Calculated properties

Formula	Symmetry	Functional	Average volume per atom [Å^3/atom]	measured
monoclinic sodium bismuth oxide (NaBiO2)	#15	r2SCAN meta-GGA	15.5	volume = 15.60 Å³/atom (diffraction)
trigonal cesium lithium magnesium arsenide (Cs2Li3MgAs2)	#156	r2SCAN meta-GGA	32.5	-